Simulation summary

Crystal, Symmetry, Case, Theory, Remark, Result, observed
MnPt₂Ni₉, "P-3m1, no. 164", -, PBEsol+SOC, -, net magnetic moment 0.79 μB per atom, -
AuAg₂, "C2/m, no. 12", under biaxial strain of -1.5% in the (001) plane, CHGNet 0.3.0 (machine-learned potential), -, volume 17.8 Å³ per atom, -
RbAlIn₂I₆, "R3, no. 146", -, PBEsol, -, volume 42.6 Å³ per atom, -
CaCu₂Al₃, "P6/mmm, no. 191", -, PET-OMAD-S (machine-learned potential), -, lowest optical phonon at the zone centre (negative if imaginary) 111.5 cm⁻¹, -
InGaP₂, "Pmc2₁, no. 26", -, LDA, -, formation energy -0.30 eV per atom, -
Al₃W₂V, "P4/mmm, no. 123", -, HSE06, doubtful: the cell isn't fully relaxed, calculated band gap 0.00 eV, -
AgSi₂P₃, "Imm2, no. 44", -, PBEsol, without LO-TO splitting, highest zone-center phonon frequency 517 cm⁻¹, -
Ag2GeTe3, Imm2, on the lattice of Ag2SiTe3, HSE06, -, density of states within about 0.2 eV of the Fermi level 0.110 states/eV per atom, -
NiAu, "P4/nmm, no. 129", -, HSEsol, doubtful: the cell isn't fully relaxed, lowest optical phonon at the zone centre (negative if imaginary) 72.66 cm⁻¹, -
CsSiH₂, "C2, no. 5", -, PET-OMAD-S (machine-learned potential), -, shear modulus (Hill average) 3.60 GPa; Young's modulus (Hill average) 9.48 GPa; highest zone-centre vibration of the computed cell 1859 cm⁻¹; Poisson's ratio (Hill average) 0.315; longitudinal speed of sound in a polycrystal 2.266 km/s; transverse speed of sound in a polycrystal 1.177 km/s, -
CsNaCl2, P4/nmm, -, MACE-MPA-0+D3(BJ) (machine-learned potential), doubtful: the cell is unstable against strain in DFT, elastic constant C11 13.23 GPa; elastic constant C12 34.14 GPa; elastic constant C13 6.53 GPa; elastic constant C33 30.37 GPa; elastic constant C44 3.40 GPa, -
Mg₃ZnSTe₃, "R3m, no. 160", -, PBEsol, -, static dielectric constant 8.9, -
Ca₂P₂O₇, "C2/m, no. 12", -, PBEsol, -, formation energy -2.86 eV per atom, Ca2P2O7 (phase not stated): formation enthalpy = -797 kcal/mol (308 K)
Zr₃Ti₅N₄, "Imm2, no. 44", -, PBEsol, -, density of states within about 0.4 eV of the Fermi level 0.540 states/eV per atom; shear modulus (Hill average) 113.3 GPa; Young's modulus (Hill average) 286.5 GPa; highest zone-centre vibration of the computed cell 611.4 cm⁻¹; energy of mixing from Zr2N and Ti2N in the P42/mnm structure 42.62 meV/atom; Poisson's ratio (Hill average) 0.265, -
HfAgCu, "I4mm, no. 107", -, AM05, -, volume 16.2 Å³ per atom, -
Cs₃SO₄H, "P-43m, no. 215", fixed Cs₃SO₄F cell, PBEsol, without LO-TO splitting, highest zone-center phonon frequency 1056 cm⁻¹, -
RbFeTe₂, "C2/c, no. 15", -, optB86b-vdW+U, -, net magnetic moment 0.00 μB per atom, -
LaVO₄, "Pban, no. 50", -, PET-OMAD-S (machine-learned potential), -, bulk modulus 117 GPa, LaVO4 (P21/c): bulk modulus = 106 GPa (equation of state)
CsCl-type CoFe, -, under biaxial strain of -1.2% in the (110) plane, r2SCAN-L, -, "density of states within about 0.2 eV of the Fermi level 0.685 states/eV per atom; mean Fermi velocity 4.130 10⁵ m/s; spin polarisation near the Fermi level -57.65 %; largest spin moment on one atom 2.831 μB; energy relative to the unstrained cell 5.367 meV/atom; mean in-plane stress, positive in tension -5.226 GPa", "unstrained Fe0.5Co0.5 (B2, Pm-3m): ordered moment = 3 μB (for Fe, ordered alloy, approximate value, polarised neutron diffraction)"
MoCoSi, P-62m, -, MACE-MPA-0 (machine-learned potential), -, bulk modulus 262 GPa, -
Ba₃PtO₄, "I4/mmm, no. 139", under biaxial strain of +0.5% in the (001) plane, DD-r2SCANH, -, calculated band gap 3.69 eV, -
Ga2Sb2Te5Se, Cm, -, r2SCAN+D3(BJ), -, lowest optical phonon at the zone centre (negative if imaginary) 15.93 cm⁻¹, -
Sc2Hf2O5Se2, I4/mmm, -, r2SCAN+D3(BJ), -, lowest optical phonon at the zone centre (negative if imaginary) 50.65 cm⁻¹; mean electronic relative permittivity 6.489; long-wavelength refractive index (mean over directions) 2.547, -
HfZr2N3, P-6m2, -, PBEsol, -, density of states within about 0.4 eV of the Fermi level 0.259 states/eV per atom; shear modulus (Hill average) 161.9 GPa; Young's modulus (Hill average) 404.5 GPa; elastic constant C11 516.2 GPa; elastic constant C12 149.8 GPa; elastic constant C13 134.9 GPa, -
Au₂SnCuIn₂, "P-4m2, no. 115", -, r2SCAN, -, formation energy -0.09 eV per atom, -
HfTaNbC₃, "P3m1, no. 156", under biaxial strain of -1.2% in the (11-20) plane, PBEsol, -, resistivity at 300 K 17.9 μΩ cm, -
AgAl₅, "Pmmm, no. 47", -, EAM (force field), without LO-TO splitting, highest zone-center phonon frequency 281 cm⁻¹, -
LN-type ZnTiO₃, -, -3% strain applied along the [0001] axis, rigid-ion Morse (force field), -, "energy relative to the unstrained cell 8.527 meV/atom; uniaxial stress, positive in tension -8.930 GPa", -
WMo₃S₈, "P-6m2, no. 187", applied [1-100]–[0001] shear of +1.12%, HISS, -, calculated band gap 1.41 eV, -
K₃YLu₂Te₆, "C2/m, no. 12", -, r2SCAN, -, volume 34.9 Å³ per atom, -
TiCuAl6, Cmmm, -, PET-OMAD-S (machine-learned potential), -, bulk modulus 89 GPa, -
Cs2AgCl7, I4/mmm, +1.6% uniaxial strain along [001], AM05, -, calculated band gap 0.95 eV, -